| formula | symmetry | system | expt. | method | remark | result |
|---|---|---|---|---|---|---|
| rhombohedral CdSn3SSe3 | R3m | - | - | HSE06 | - | mean electron mass 0.23 electron masses |
| monoclinic Sr2ZnAsBi | P21/m | - | - | PBEsol | without LO-TO splitting | top optical phonon 263 cm⁻¹ |
| trigonal TiHfSi2C4 | P3m1 | - | - | r2SCAN | - | static permittivity 16.4 |
| tetragonal Sn3GaSr | I4mm | - | - | PET-OMAD-S (machine-learned potential) | doubtful: this method may have relaxed the cell to another structure than the given one | volume 27.9 Å³ per atom |
| monoclinic Hf3Sr2S8 | C2/m | - | - | MACE-MPA-0 (machine-learned potential) | - | energy of formation -1.76 eV per atom |
| HgP2 | Pna21 | - | - | DSH | - | calculated band gap 1.82 eV |
| tetragonal AgK2OI | P4/mmm | on the lattice of K2NaOI | - | PBEsol | - | calculated band gap 0.41 eV |
| trigonal IrLiS2 | P-3m1 | - | - | WC | - | volume 15.7 Å³ per atom |
| hexagonal PdBaAs | P-6m2 | - | - | r2SCAN | without LO-TO splitting | top optical phonon 199 cm⁻¹ |
| 2H-CuYO2 | P63/mmc | +1.6% biaxial strain in the (10-10) plane | unstrained CuYO2 (P63/mmc): a = 3.522, c = 11.42 Å (powder) | r2SCAN | - | lattice constant c 11.55 Å; density 4.901 g/cm³; mean distance to the nearest neighbour 1.947 Å; shortest distance from Y to its first shell of neighbours 2.281 Å; longest distance from Y to its first shell of neighbours 2.304 Å; strain normal to the (10-10) plane -1.346 % |
| tetragonal ZnHfSc2 | P4/mmm | - | - | rev-vdW-DF2 | - | energy of formation -0.19 eV per atom |
| triclinic TiHfS2Se2 | P1 | - | - | rVV10 | - | highest zone-centre vibration of the computed cell 318.0 cm⁻¹ |
| TiRhSn | P63/mmc | - | - | r2SCAN | - | density of states within about 0.2 eV of the Fermi level 0.648 states/eV per atom; Drude plasma energy (mean over directions) 5.171 eV; Drude plasma energy (in the basal plane) 3.579 eV; Drude plasma energy (along c) 7.390 eV; resistivity times mean free path, ρλ (mean over directions) 9.963 10⁻¹⁶ Ω m²; resistivity times mean free path, ρλ (in the basal plane) 19.98 10⁻¹⁶ Ω m² |
| cubic SnCoMn2 | F-43m | -1% biaxial strain in the (111) plane | - | WC | doubtful: the run may have ended in a false, metastable or unconverged electronic or spin state | spin polarisation near the Fermi level -57.73 %; largest spin moment on one atom 3.148 μB |
| orthorhombic AlGa2CuIr2Ti3 | Amm2 | - | - | r2SCAN | - | energy of formation -0.74 eV per atom |
| orthorhombic Al2MgO4 | Imma | - | - | LDA | - | calculated band gap 4.73 eV |
| SbNTe | P21/c | - | - | LDA | without LO-TO splitting | top optical phonon 2330 cm⁻¹ |
| RbZnLuBr6 | P312 | - | - | PBEsol+D3(BJ) | - | energy of formation -1.73 eV per atom |
| hexagonal AlRuNb | P-6m2 | - | - | PBEsol | - | lowest optical phonon at the zone centre (negative if imaginary) -106.3 cm⁻¹ |
| BaMgBiF | P4/nmm | +2% biaxial strain in the (001) plane, other dimensions held | - | r2SCAN+D3(BJ) | - | energy relative to the unstrained cell 6.697 meV/atom; mean in-plane stress, positive in tension 1.936 GPa |
| hexagonal Ti2Se | P63/mmc | - | - | r2SCAN | - | lowest optical phonon at the zone centre (negative if imaginary) 99.17 cm⁻¹ |
| rhombohedral Zn2CdAs2 | R-3m | - | - | r2SCAN+rVV10 | - | density 6.115 g/cm³; mean distance to the nearest neighbour 2.519 Å; lattice constant a 4.045 Å; lattice constant c 22.59 Å; mean distance from the Zn site to its 3 nearest neighbours 2.407 Å |
| tetragonal MgC2 | P42/mnm | +0.5% biaxial strain in the (001) plane | - | HSE06 | - | calculated smallest direct gap 4.042 eV |
| rhombohedral Hg2Pb2S3Se | R-3m | - | - | PET-OMAD-S (machine-learned potential) | - | bulk modulus 63 GPa |
| tetragonal GaAuSe2 | I-42m | - | - | r2SCAN | - | volume 26.7 Å³ per atom |
| orthorhombic AgAlMo5Ti | Pmm2 | - | - | PET-MAD-S 1.6 (machine-learned potential) | - | bulk modulus 178 GPa |
| rhombohedral CsBr | R3m | - | CsBr (Pm-3m): highest zone-centre phonon = 76.39 cm⁻¹ (measured phonon dispersion) | PBEsol | without LO-TO splitting | top optical phonon 89 cm⁻¹ |
| B2 CuPd | - | - | volume = 13.34 Å³/atom (diffraction) | PET-OMat-S (machine-learned potential) | - | volume 13.6 Å³ per atom |
| trigonal Ti2VSiC4 | P3m1 | -1.5% uniaxial strain along [11-20] | - | PET-OMat-S (machine-learned potential) | - | volume 12.1 Å³ per atom |
| tetragonal Al3NiCoRu | P4mm | +2% biaxial strain in the (110) plane, other dimensions held | - | r2SCAN | - | mean distance to the nearest neighbour 2.511 Å; shortest distance from Ni to its first shell of neighbours 2.508 Å; longest distance from Ni to its first shell of neighbours 2.957 Å |
| tetragonal ordered Ba0.5Sr0.25Ca0.25 | P4mm | - | - | OFR2 | - | energy of formation 0.02 eV per atom |
| rhombohedral Bi3GaAl2Rb3H3 | R3 | +2% uniaxial strain along [1-100] | - | HSE06 | - | lowest optical phonon at the zone centre (negative if imaginary) 45.67 cm⁻¹ |